Computed values

Formula & Space group & Case & Functional & V/N [Å³ per atom] & observed \\
\hline
tetragonal ordered SrHf$_{0.5}$Zr$_{0.5}$O$_{3}$ & P4/mmm & - & PW91 & 14.4 & - \\
rhombohedral MnS & R$\bar{3}$m & - & SevenNet-0 (machine-learned potential) & 16.8 & MnS (F-43m): volume 21.95 Å³/atom (diffraction) \\
cubic Se & Pm$\bar{3}$m & +3.6% equibiaxial strain in (001) & DFT (PBE) & 23.8 & unstrained Se (P21/c): volume 30.13 Å³/atom (diffraction) \\
trigonal TaHf$_{2}$C$_{2}$N & P$\bar{3}$m1 & - & MACE-MPA-0 (machine-learned potential) & 11.7 & - \\
trigonal Al$_{3}$ScO$_{6}$ & P$\bar{3}$m1 & - & PET-MAD-S 1.6 (machine-learned potential) & 9.7 & - \\
rhombohedral MgGeN$_{2}$ & R$\bar{3}$m & - & vdW-DF-C09 & 9.8 & - \\
B3PSb2 & I-4m2 & - & DFT (PBEsol) & 15.5 & - \\
orthorhombic NbTaO$_{5}$ & Pmn2$_{1}$ & -1.5% [001] uniaxial strain & DFT (PBEsol) & 13.8 & - \\
hexagonal NiSi & P6$_{3}$/mmc & initial structure: wurtzite & GFN1-xTB (tight binding) & 16.5 & NiSi (Pnma): volume 12.10 Å³/atom (diffraction) \\
cubic SnMn$_{3}$C & Pm$\bar{3}$m & - & SevenNet-l3i5 (machine-learned potential) & 11.8 & - \\
Hg4S3Se & Pm & - & DFT (PBEsol) & 26.5 & - \\
tetragonal GaPb$_{2}$SbO$_{6}$ & P4/mmm & - & DFT (PBE) & 13.4 & - \\
trigonal ReMoS$_{4}$ & P$\bar{3}$m1 & at 1 GPa & PBE+D3(BJ) & 16.7 & - \\
antiferrodistortive TiSrO$_{3}$ & - & +2% [001] uniaxial strain & r2SCAN meta-GGA & 12.0 & unstrained TiSrO3 (I4/mcm): volume 11.84 Å³/atom (diffraction) \\
hexagonal Ta$_{3}$C$_{2}$ & P6$_{3}$/mmc & - & DFT (PBEsol) & 13.1 & - \\
trigonal MnRhAsBi & P3m1 & - & DFT (PBEsol) & 19.2 & - \\